DFT results

DFT (r2SCAN) predicts that Y5Pd2Cd in #140 has a volume of 26.0 Å³/atom. r²SCAN+rVV10 gives CdAlSbS in #160 a volume of 27.0 Å³/atom. r²SCANh predicts that CuInSnSe4 in I-4 has a volume of 27.0 Å³/atom. DFT (r2SCAN) gives PdSbAs in #198 a volume of 20.6 Å³/atom. DFT (r2SCAN) gives Ta5Ru3 in Cmmm a volume of 16.1 Å³/atom. DFT (r2SCAN) gives Ti4ZnN2 in #166 a volume of 12.7 Å³/atom. DFT (r2SCAN) predicts that Sc4Te3 in #65 has a volume of 26.8 Å³/atom. r²SCANh gives Ba8Ta7WO16N8 in #99 a volume of 14.1 Å³/atom. DFT (r2SCAN) gives In2Te in #164 a volume of 35.7 Å³/atom. DFT (r2SCAN) gives KPd5As3 in #63 a volume of 18.7 Å³/atom. r²SCANh gives Mg3IrO6 in #148 a volume of 10.7 Å³/atom. r²SCAN+U gives Nd3Fe5O12 garnet a volume of 12.6 Å³/atom. When it is measured, the volume is 12.60 Å³/atom (293 K, diffraction). DFT (r2SCAN) predicts that BaLa2MgO5 in Immm has a volume of 15.6 Å³/atom. r²SCAN+rVV10 gives ZrSBr in #59 a volume of 24.2 Å³/atom. vdW-DF-cx gives Nb2PdTe6 in #12 a volume of 26.0 Å³/atom. DFT (r2SCAN) predicts that Zr4Si3Sb5 in #115 has a volume of 21.3 Å³/atom. hybrid DFT (HSE06) predicts that Ag8InAl7O16 in #164 has a volume of 11.5 Å³/atom. DFT (PBEsol) gives CaFe2O4-type NaRh2O4 a volume of 10.4 Å³/atom. Experimentally, NaRh2O4 (Pnma) has a volume of 10.51 Å³/atom (diffraction). hybrid DFT (HSE06) predicts that Ho3Al5O12 in Ia-3d has a volume of 10.7 Å³/atom. DFT (r2SCAN) gives lautite (CuAsS) in Pnma a volume of 19.2 Å³/atom. As measured, CuAsS (Pnma) has a volume of 19.37 Å³/atom (diffraction). hybrid DFT (HSE06) predicts that Ga27As26N in F-43m has a volume of 22.4 Å³/atom. DFT (r2SCAN) predicts that Cu16MnMo7O32 in #1 has a volume of 12.8 Å³/atom. r²SCAN+rVV10 predicts that Sr2Ni2Si in #166 has a volume of 25.1 Å³/atom. r²SCAN+rVV10 gives SrZn2Sb2 in #164 a volume of 26.8 Å³/atom. As measured, SrZn2Sb2 (P-3m1) has a volume of 27.06 Å³/atom (diffraction). DFT (r2SCAN) gives Sr2PdTiO6 in #148 a volume of 12.0 Å³/atom. DFT (r2SCAN) gives Fe2Co3Si in P-3m1 a volume of 11.1 Å³/atom. DFT (r2SCAN) gives Gd2Os3B5 in #5 a volume of 13.9 Å³/atom. MS2 predicts that Zr7Pt10 in #64 has a volume of 17.8 Å³/atom. r²SCAN+rVV10 predicts that Ca3Ni8In4 in #186 has a volume of 16.9 Å³/atom. In the lab, it shows a volume of 17.55 Å³/atom (diffraction). DFT (r2SCAN) predicts that RbGdO2 in R-3m has a volume of 17.7 Å³/atom. As measured, it has a volume of 17.79 Å³/atom (diffraction). DFT (r2SCAN) predicts that Ba7Al10 in #166 has a volume of 30.8 Å³/atom. DFT (r2SCAN) gives Rb4In2S5 in #2 a volume of 32.2 Å³/atom.